Calculated properties

With HSE, we obtain for trigonal MgCdHgS3 [P3m1, No. 156] a calculated widest DOS gap near the Fermi level E_F of 1.697 eV and a calculated HOMO-LUMO energy gap ΔE_HL of 1.697 eV.
With HSE, we obtain for Cl_O (2-fold site) in orthorhombic SrV3O7 [Pmmn, No. 59] (3.57% Cl-doped) a calculated widest DOS gap near the Fermi level E_F of 3.184 eV, a calculated HOMO-LUMO energy gap ΔE_HL of 3.184 eV, a total magnetic moment per cell of 13 Bohr magnetons and a max. atomic spin moment m_s of 1.587 Bohr magnetons.
With GGA-PBEsol, we obtain for Ir substituting for Sc in wolframite-type ScTaO4 [P2/c] (1 in 8) a calculated widest DOS gap near the Fermi level E_F of 1.783 eV and a calculated HOMO-LUMO energy gap ΔE_HL of 1.783 eV.
With r²SCAN, we obtain for tetragonal Ga3As2Sb [P-4m2, No. 115] a calculated widest DOS gap near the Fermi level E_F of 0.385 eV and a calculated HOMO-LUMO energy gap ΔE_HL of 0.385 eV.
Experimentally, undoped As2Te3 (amorphous) has an optical gap of 0.83 eV (300 K, liquid quenched). With HSE, we obtain for Ni_Te (3-fold site) in β-As2Te3 (1 out of 21) a calculated widest DOS gap near the Fermi level E_F of 0.297 eV and a calculated HOMO-LUMO energy gap ΔE_HL of 0.297 eV.
With HSE, we obtain for Sc_Zn in kesterite-type Cu2ZnGeTe4 (1 out of 4) (remark: doubtful) a calculated widest DOS gap near the Fermi level E_F of 0.658 eV.
In the lab, CaFeOSe (Pnma) shows an optical gap of 1.83 eV (taking the gap as indirect, at room temperature, by optical absorption, on a single crystal). With DD-r2SCANH, we obtain for neutral Va_Ca in orthorhombic CaFeOSe [Pnma, No. 62] (32 atoms per supercell) a calculated widest DOS gap near the Fermi level E_F of 0.690 eV, a calculated HOMO-LUMO energy gap ΔE_HL of 0.690 eV, a total magnetic moment per cell of 0.000 Bohr magnetons and a max. atomic spin moment m_s of 3.667 Bohr magnetons.
With HSE, we obtain for orthorhombic In4PAs3 [Pmn21, No. 31] a calculated widest DOS gap near the Fermi level E_F of 0.588 eV and a calculated HOMO-LUMO energy gap ΔE_HL of 0.588 eV.
With GGA-PBEsol, we obtain for Si substituting for P (site 3 of 6) in In3Ga4P6As [Imm2] (1 in 12) a calculated widest DOS gap near the Fermi level E_F of 0.659 eV and a calculated HOMO-LUMO energy gap ΔE_HL of 0.000 eV.
In experiments on undoped Al2O3 (θ, C2/m), the band gap is 7.4 eV. With HSE, we obtain for Nb_Al (6-fold site) in θ-Al2O3 [C2/m, No. 12] (1 out of 12) a calculated widest DOS gap near the Fermi level E_F of 3.494 eV, a calculated HOMO-LUMO energy gap ΔE_HL of 2.128 eV and a total magnetic moment per cell of 2 Bohr magnetons.
Calculations on F substituting for O (site 4 of 4) in monazite-type CaSeO4 [P21/c] (1 in 16) with HSE yield a calculated widest DOS gap near the Fermi level E_F of 3.000 eV, a calculated HOMO-LUMO energy gap ΔE_HL of 2.176 eV, a total magnetic moment per cell of 1 Bohr magnetons and a max. atomic spin moment m_s of 0.252 Bohr magnetons.
With HSE, we obtain for neutral O_i in monoclinic Sr2FeAs2O6 [C2/m, No. 12] (33 atoms per supercell) (remark: doubtful) a calculated widest DOS gap near the Fermi level E_F of 2.842 eV.
With HISS, we obtain for neutral Va_Se (site 5 of 7) in monoclinic Cd4Zn4Se7Te [Pm, No. 6] (32 atoms per supercell) a calculated widest DOS gap near the Fermi level E_F of 1.846 eV and a calculated HOMO-LUMO energy gap ΔE_HL of 1.846 eV.
With GGA-PBEsol, we obtain for orthorhombic Pb4O7Br [Imm2, No. 44] (near pair) a calculated widest DOS gap near the Fermi level E_F of 0.351 eV and a calculated HOMO-LUMO energy gap ΔE_HL of 0.351 eV.
Experimentally, undoped AgInO2 (α, delafossite, R-3m) has a band gap of 1.92 eV. With GGA-PBEsol, we obtain for Zn_In in delafossite AgInO2 [R-3m, No. 166] (1 out of 7) (remark: doubtful: the moment doesn't fit the electron count, so bands are partly filled on this k-mesh) a calculated widest DOS gap near the Fermi level E_F of 0.451 eV and a calculated HOMO-LUMO energy gap ΔE_HL of 0.000 eV.
With HSE, we obtain for Ge_Ga (next to 1 P and 3 Sb) in trigonal InGa3P3Sb [P3m1, No. 156] (1 out of 12) a calculated widest DOS gap near the Fermi level E_F of 0.530 eV and a calculated HOMO-LUMO energy gap ΔE_HL of 0.000 eV.
Calculations on Pb_Ge (site 2 of 2) in monoclinic SnGeTe2 [Pm, No. 6] (1 out of 8) with HSE yield a calculated widest DOS gap near the Fermi level E_F of 0.621 eV and a calculated HOMO-LUMO energy gap ΔE_HL of 0.621 eV.
With HSE, we obtain for Te_Sb in monoclinic BaMg2Sb2 [C2/c, No. 15] (1 out of 16) a calculated widest DOS gap near the Fermi level E_F of 1.375 eV and a max. atomic spin moment m_s of 0.022 Bohr magnetons.
With N12-SX, we obtain for neutral Va_Cd in tetragonal CdZnO2 [I-42d, No. 122] (32 atoms per supercell) (remark: doubtful) a calculated widest DOS gap near the Fermi level E_F of 0.967 eV.
In experiments on undoped YCuO2 (phase not stated), the optical gap is 3.5 eV. With TPSSh, we obtain for Sb_Y in 2H-YCuO2 [P63/mmc, No. 194] (1 out of 8) a calculated widest DOS gap near the Fermi level E_F of 3.073 eV and a calculated HOMO-LUMO energy gap ΔE_HL of 3.073 eV.
Calculations on orthorhombic Hf2WIrO8 [Cmmm, No. 65] with r²SCAN (remark: doubtful) yield a calculated widest DOS gap near the Fermi level E_F of 0.243 eV and a calculated HOMO-LUMO energy gap ΔE_HL of 0.243 eV.
Experiment gives undoped Na2MoO4 (Fd-3m) an optical gap of 4.57 eV (absorption edge from [F(R)hv]^2 plot, UV-Vis diffuse reflectance). Calculations on Cr_Mo in γ-Na2MoO4 (1 out of 4) with DSH yield a calculated widest DOS gap near the Fermi level E_F of 7.208 eV and a calculated HOMO-LUMO energy gap ΔE_HL of 7.208 eV.
With HSE, we obtain for tetragonal Sr4CaS5 [I4/mmm, No. 139] a calculated widest DOS gap near the Fermi level E_F of 3.437 eV and a calculated HOMO-LUMO energy gap ΔE_HL of 3.437 eV.
Calculations on Bi_Mn in orthorhombic MgMnHfSe4 [Imma, No. 74] (1 out of 4) with r²SCAN (remark: doubtful: the moment doesn't fit the electron count, so bands are partly filled on this k-mesh) yield a calculated widest DOS gap near the Fermi level E_F of 0.443 eV and a calculated HOMO-LUMO energy gap ΔE_HL of 0.000 eV.
Calculations on Te_Se in a sheet of Ni2SeS3 (1 out of 6) with HISS yield a calculated widest DOS gap near the Fermi level E_F of 0.878 eV and a calculated HOMO-LUMO energy gap ΔE_HL of 0.878 eV.
With HSE06+D3(BJ), we obtain for trigonal In2GaTeSe2 [P3m1, No. 156] a calculated widest DOS gap near the Fermi level E_F of 0.799 eV and a calculated HOMO-LUMO energy gap ΔE_HL of 0.799 eV.
With r2SCAN0, we obtain for Cd_Ag (3-fold site) in monoclinic Ca2RuAg3O6 [C2/m, No. 12] (1 out of 9) (remark: not the ground state; doubtful: the k-mesh, or the interpolation on it, may be too coarse) a calculated widest DOS gap near the Fermi level E_F of 1.257 eV and a calculated HOMO-LUMO energy gap ΔE_HL of 0.195 eV.
With HSE, we obtain for a neutral S vacancy (site 2 of 2) in Pb7S4Se3 [C2/m] (42-atom cell) a calculated widest DOS gap near the Fermi level E_F of 0.475 eV and a calculated HOMO-LUMO energy gap ΔE_HL of 0.475 eV.
Calculations on As_S (next to 3 Ba, 1 Ca and 2 Sr) in monoclinic Ba2SrCaS4 [P2/m, No. 10] (1 out of 16) with HSE yield a calculated widest DOS gap near the Fermi level E_F of 1.135 eV, a calculated HOMO-LUMO energy gap ΔE_HL of 1.077 eV, a total magnetic moment per cell of 1 Bohr magnetons and a max. atomic spin moment m_s of 0.598 Bohr magnetons.
Calculations on neutral Va_Te (site 7 of 9) in a sheet of Bi3InSb2Te9 (30 atoms per supercell) with HSE yield a calculated widest DOS gap near the Fermi level E_F of 0.622 eV and a calculated HOMO-LUMO energy gap ΔE_HL of 0.622 eV.
With DD-PBE0, we obtain for Pb substituting for Y in YScAl2N4 [R3m] (1 in 4) (remark: doubtful: the moment doesn't fit the electron count, so bands are partly filled on this k-mesh) a calculated widest DOS gap near the Fermi level E_F of 0.401 eV, a calculated HOMO-LUMO energy gap ΔE_HL of 0.000 eV, a total magnetic moment per cell of 0.750 Bohr magnetons and a max. atomic spin moment m_s of 0.127 Bohr magnetons.
When undoped Mg2SiO4 (forsterite, Pnma) is measured, the band gap is 8.4 eV (single crystal). With DSH, we obtain for Bi_Mg (site 2 of 2) in trigonal Mg2SiO4 [P-3m1, No. 164] (1 out of 12) a calculated widest DOS gap near the Fermi level E_F of 3.599 eV, a calculated HOMO-LUMO energy gap ΔE_HL of 3.362 eV, a total magnetic moment per cell of 1 Bohr magnetons and a max. atomic spin moment m_s of 0.204 Bohr magnetons.